Computed values

Calculations on ordered Cd0.5Zn0.5Te (P3m1, No. 156) (under biaxial strain of +1.6% in the (0001) plane) with DFT (r2SCAN) yield a directionally averaged hole effective mass (harmonic mean) of 0.275 m_0.
With MACE-MPA-0 (machine-learned potential), we obtain for hexagonal erbium disilicide an average volume per atom of 18.8 Å³ per atom.
Calculations on CdMgSSe (P3m1, No. 156) with DFT (r2SCAN) yield a computed minimum direct energy gap of 1.960 eV.
Calculations on an ultrathin sheet of ordered InTe0.5Se0.5 (uniaxially strained in-plane by -2%, normal to a shortest lattice vector) with DFT (PBEsol) yield a lowest ω_opt(Γ) (< 0 if imaginary) of 33.18 1/cm.
With PET-OMat-S (machine-learned potential), we obtain for TiNbMo2 (Imm2, No. 44) (under biaxial strain of +0.8% in the (001) plane) an elastic strain energy of 1.612 meV atom⁻¹ and a direction-averaged in-plane stress σip (positive for tension) of 1.853 GPa.
With DFT (PBE), we obtain for ordered PbS0.5Se0.5 (P2_1/m, No. 11) (+1.2% uniaxial strain parallel to [001]) a lattice parameter a of 10.56 angstrom, a b-axis lattice constant of 4.306 angstrom, a lattice constant c of 10.71 angstrom, a crystallographic density Dx of 7.610 g cm⁻³, a mean nearest-neighbour (NN) spacing of 3.031 angstrom and a minimum first-shell coordination distance d_min of Pb of 2.998 angstrom.
Calculations on an ultrathin sheet of WSSe (uniaxially strained in-plane by +1%, normal to a shortest lattice vector) with PET-OMat-S (machine-learned potential) yield a lowest ω_opt(Γ) (< 0 if imaginary) of 107.8 1/cm.
With DFT (r2SCAN), we obtain for SnO2 (P42/nmc) a computed minimum direct energy gap of 1.608 eV. Experimentally, SnO2 (P42/mnm) has a band gap of 3.59 eV.
Calculations on PbMg2SeTe2 (Imm2, No. 44) (+1% uniaxial strain parallel to [010]) with DFT (PBEsol) (remark: doubtful) yield an electron band mass of 0.31 m_0.
Calculations on ordered Ga0.5Al0.5 (C2/m, No. 12) (under biaxial strain of +3% in the (001) plane) with DFT (r2SCAN) yield an average volume per atom of 17.1 Å³ per atom.
Calculations on RuSe2 (ruthenium diselenide) (Pa-3, No. 205) with DFT-LDA yield a bulk modulus K of 168 GPa.
Calculations on ordered Sn0.5Si0.5O2 (P2, No. 3) (+1.5% uniaxial strain parallel to [010]) with DFT (PBE) yield an average volume per atom of 15.6 Å³ per atom.